Computed values

| formula | space group | experimental value | theory | remark | volume [Å³ per atom] |
|---|---|---|---|---|---|
| W3MoS5TeSe2 | Pm, no. 6 | - | GFN1-xTB (tight binding) | doubtful: it relaxed to a cell whose proportions differ from the given one's by over 8% | 18 |
| HfZr2TiO8 | C222 | - | PBEsol | - | 13 |
| antiperovskite Ca3NP | Pnma, no. 62 | Ca3NP (Pm-3m): volume = 21.16 Å³/atom (diffraction) | PET-MAD-S 1.6 (machine-learned potential) | - | 21 |
| Cd2SeTe | P3m1 | - | LDA | - | 30 |
| Mg2TiGeO6 | R3 | - | LDA | - | 10 |
| α-MgCl2 | - | volume = 21.88 Å³/atom (diffraction) | PET-OMAD-S+D3(BJ) (machine-learned potential) | - | 21 |
| GeSi3O8 | C2, no. 5 | - | MACE-MPA-0 (machine-learned potential) | - | 16 |
| PtAs2 | P-3m1, no. 164 | PtAs2 (Pa-3): volume = 17.71 Å³/atom (diffraction) | MACE-MPA-0 (machine-learned potential) | doubtful: it relaxed to a cell whose proportions differ from the given one's by over 8% | 20 |
| LaYTa2O8 | P2, no. 3 | - | PBE | - | 13 |
| ScTaRu2 | Fm-3m, no. 225 | - | PET-MAD-S 1.6 (machine-learned potential) | - | 16 |
| YGa2ScN4 | P-42m, no. 111 | - | PBEsol | - | 14 |
| Hg3Zn3Te5Se | P31m, no. 157 | - | PET-MAD-S 1.6 (machine-learned potential) | - | 31 |